| formula | symmetry | system | theory | cell volume per atom [Å³/atom] | measured |
|---|---|---|---|---|---|
| Pt4SnSi3S4 | P1 | - | PET-MAD-S 1.6 (machine-learned potential) | 17.2 | - |
| Ta$_{6}$O | C2/m | under an applied pressure of 10 GPa | DFT-r2SCAN | 15.6 | - |
| Zn4S2SeTe | P3m1 | - | DFT-HSE06 | 22.9 | - |
| Zr$_{3}$Ru | Immm | - | DFT-PBEsol | 19.3 | - |
| PbGe$_{3}$ | R$\bar{3}$m | - | DFT (LDA) | 25.5 | - |
| Nb3Al5 | Fmm2 | - | SCAN | 16.7 | - |
| CsKCd2OSe2 | Cm | - | MACE-MPA-0 (machine-learned potential) | 29.3 | - |
| monoclinic hafnium oxide | - | - | DFT-r2SCAN | 11.5 | volume = 11.53 Å³/atom (diffraction) |